* brucite (MgO2H2): PBE+D3 static dielectric constant 7.7; vs observed: static permittivity = 8.9 (brucite)
* rock salt YbSe (Fm-3m): BEEF-vdW effective isotropic shear modulus μ 35.3 GPa, orientation-averaged Young's modulus 83.0 GPa, isotropic transverse contraction ratio 0.175, c11 111 GPa, c12 8.2 GPa, c13 8.2 GPa
* spinel-type K2HgC4N4: PBE calculated electronic band gap 5.87 eV
* Hg3AsS4Cl (P6_3mc), structure from r2SCAN relaxation: r²SCANh calculated smallest valence-to-conduction band separation at the same k-point 2.70 eV
* HfSrO3 (Pnma), structure from r2SCAN relaxation: DD-RSH-CAM with spin-orbit coupling calculated electronic band gap 7.18 eV; vs observed: HfSrO3 (Pnma): band gap = 6.1 eV (film, spectroscopic ellipsometry)
* CsCl-type RhHf: PBEsol volume per atom 16.8 Å3/atom; vs observed: volume = 16.80 Å³/atom (diffraction)
* InSb2S4Cl (C2/m): HSE06+D3 calculated smallest valence-to-conduction band separation at the same k-point 2.22 eV; vs observed: band gap = 1.8 eV (UV-vis diffuse reflectance)
* KI (Fm-3m): PBEsol ΔH_f -1.47 eV per atom; vs observed: formation enthalpy = -330 kJ/mol (298 K, thermochemical table)
* AlB2-type ZrB2 (P6/mmm): PET-OMat (a learned potential that was trained on PBE), at its own relaxed structure and not DFT's volume per atom 10.3 Å3/atom; vs observed: volume = 10.18 Å³/atom (diffraction)
* hcp Cd (P6_3/mmc): optB86b-vdW c33 50.6 GPa, c44 14.1 GPa, c66 24.1 GPa; vs observed: C33 = 51.3 GPa (hexagonal, single crystal, 293 K, ultrasonic), C44 = 20 GPa (single crystal), C66 = 37.4 GPa (hcp, single crystal, 298 K)
* chalcopyrite GaCuTe2 (I-42d): AM05 ΔH_f -0.25 eV per atom; vs observed: formation enthalpy = -0.4358 eV/atom
* CdSb (Pbca): BLYP lattice parameter a 6.892 Å, length of lattice vector b 8.568 Å, cell length c 8.967 Å; vs observed: a = 6.471 Å (286 K, on the paper's own axes)